With r2SCAN, we obtain for the (121) surface of Sc2In3 (P4/m) a work function of 4.01 eV. Calculations on LaYAu3 (Cmcm) with r2SCAN yield a bulk modulus of 84 GPa. With r2SCAN, we obtain for CaMn4Al8 (I4/mmm) a largest atomic moment of 3.09 μB, a magnetisation of 0.00 T, a size of the spin polarisation at Fermi level of 0.00 % and a lead of parallel spins over the best other order of -18 meV per magnetic atom. Calculations on orthorhombic V2Rh5Ge (Cmmm, #65) with r2SCAN yield a volume of 13.7 Å³/atom. With a search for surface states (r2SCAN), we obtain for tetragonal SrMg2Ga2N4 (P4/m, #83) (remark: may differ on a face or cut of like energy) a calculated semilocal surface band gap of 1.31 eV. With r2SCAN+rVV10, we obtain for tetragonal Tl2CdSnS4 (I-42m, #121) a volume of 25.4 Å³/atom. Calculations on InGaTeSe (P-6m2) with HSE06 yield a calculated least direct gap of 1.08 eV and a calculated band gap with spin-orbit coupling of 0.96 eV. Calculations on tetragonal SnGe2O6 (P42/mnm, #136) with HSE06 yield a calculated band gap of 3.21 eV. With r2SCAN+rVV10, we obtain for the (1 1 0) face of CsCl-type HfRh a work function of 4.11 eV. With r2SCAN+rVV10, we obtain for CuAu-ordered Ga2AsP (P-4m2, #115) a volume of 21.2 Å³/atom. Calculations on cubic Y2V2O7 (Fd-3m, #227) with r2SCAN yield a volume of 11.3 Å³/atom. Calculations on the (1 0 0) face of monoclinic AuSbTe (C2/m, #12) with the study of adsorption in HSE06 (starting from r2SCAN+rVV10's structures) yield an adsorption energy of H by HSE06 of 0.25 eV, an adsorption energy of Cl by HSE06 of -0.49 eV and an adsorption energy of H less that of Cl by HSE06 of 0.74 eV. With PBEsol, we obtain for Ti5SiSb2 (I4/mcm) a magnetic moment of 0.00 μB/atom. With r2SCAN+rVV10, we obtain for the (0001) face of rhombohedral CsUF6 (R-3, #148) a surface energy of 0.25 J/m2. In the lab, BeGeN2 (Pmc21) shows a band gap of 4.9 eV (powder, diffuse reflectance). Calculations on BeGeN2 (Pna21) with HSE06 yield a calculated least direct gap of 5.06 eV and a calculated band gap with spin-orbit coupling of 5.06 eV. Calculations on tetragonal Rh2VSn (I4/mmm, #139) with r2SCAN yield a formation energy of -0.49 eV/atom. With r2SCAN, we obtain for Sr15CaSc32O64 (Fmm2) a volume of 12.5 Å³/atom. With r2SCAN+rVV10, we obtain for La4Mg (I4/mmm) a density of 5.51 g/cm³, an energy above competing phases of -5 meV/atom, a cohesive energy of 3.80 eV/atom and a states at Fermi level of 0.85 per eV per atom. With the study of adsorption in HSE06 (starting from r2SCAN's structures), we obtain for the (0001) face of A-type Gd2O3 an adsorption energy of H2O by HSE06 of -0.51 eV, an adsorption energy of NH3 by HSE06 of -0.55 eV and an adsorption energy of H2O less that of NH3 by HSE06 of 0.04 eV. Calculations on tetragonal TiIrZn2 (I4/mmm, #139) with r2SCAN yield a formation energy of -0.42 eV/atom. With r2SCAN+rVV10, we obtain for hexagonal TaV3Te8 (P-6m2, #187) an energy of the cheapest swap of two unlike atoms of -0.23 eV. With r2SCAN, we obtain for cubic LiAu3Ga (P213, #198) a density of 13.39 g/cm³, an energy above competing phases of 94 meV/atom, a cohesive energy of 3.18 eV/atom and a states at Fermi level of 0.32 per eV per atom. When SrTiO3 (Pm-3m) is measured, the density is 5.122 g/cm³ (293 K). With r2SCAN+rVV10, we obtain for cubic SrTiO3 (Pm-3m, #221) a density of 5.15 g/cm³, an energy above competing phases of -52 meV/atom and a cohesive energy of 6.59 eV/atom. Calculations on hexagonal Y3NiAl3Ge2 (P-62m, #189) with r2SCAN yield a density of 5.28 g/cm³, an energy above competing phases of -15 meV/atom, a cohesive energy of 4.76 eV/atom and a states at Fermi level of 0.46 per eV per atom.